Simulation summary

Within r²SCAN, Ba2Pb3SnS6 (C2, No. 5) is found to have a theoretical band gap of 1.51 eV.
Within HISS, AgTeF6 (Fm-3m, No. 225) ((111) in-plane biaxial strain of +2.4%) is found to have a density of states within about 0.2 eV of the Fermi level of 0.244 states/eV per atom, an energy relative to the unstrained cell of 0.973 meV/atom and a mean in-plane stress, positive in tension of 0.303 GPa.
Within HSE, β-cristobalite SiO2 (I-42d) (+2% uniaxial strain along [100]) is found to have a theoretical smallest direct gap of 7.475 eV. Experiment gives unstrained SiO2 (P42/mnm) an optical gap of 8.75 eV (single crystal, 290 K, optical absorption threshold).
CsBeAs (C2/m, No. 12) was studied in r²SCAN (remark: without LO-TO splitting), where its highest zone-center phonon equals 622 cm⁻¹.
Within B3PW91, AgCuMgSnTe4 (I-4) (-2% uniaxial strain along [001]) is found to have a theoretical smallest direct gap of 1.112 eV.
Within GGA-PBEsol, In3Ga3N5As (P3m1, No. 156) is found to have a volume of 14.9 Å³ per atom.
SrCdBiF (P4/nmm, No. 129) was studied in GGA-PBEsol, where its lowest optical phonon at the zone centre (negative if imaginary) equals 38.06 cm⁻¹.
KGdTe2 (R-3m, No. 166) (-0.8% uniaxial deformation along [0001]) was studied in GGA-PBEsol, where its magnetic moment equals 1.75 μB per atom.
Within r²SCAN, LaLu3N2Se2F2 (Cm) is found to have a theoretical band gap of 1.97 eV.
Cd3Hg3Se2S4 (Cm) was studied in r²SCAN, where its formation energy equals -0.51 eV per atom.
Ti4Pt4Sn3Si (P-43m, No. 215) was studied in PET-OMAD-S (machine-learned potential), where its formation energy equals -0.88 eV per atom.
Within TASK, tetragonal strontium carbide is found to have a theoretical band gap of 2.60 eV.
Within GGA-PBEsol, CdHg3Zn2Se6 (Cm, No. 8) is found to have a formation energy of -0.39 eV per atom.
Within MACE-MPA-0 (machine-learned potential), NaBiHf2O6 (Imm2) (+2% uniaxial strain along [001]) is found to have a lowest optical phonon at the zone centre (negative if imaginary) of -33.80 cm⁻¹.
Within TASK, K2FCl (R-3m) (remark: doubtful) is found to have a hole mass (harmonic mean over directions) of 2.720 m_e.
Mg5ZnTe3Se3 (R3, No. 146) was studied in AM05, where its formation energy equals -0.91 eV per atom.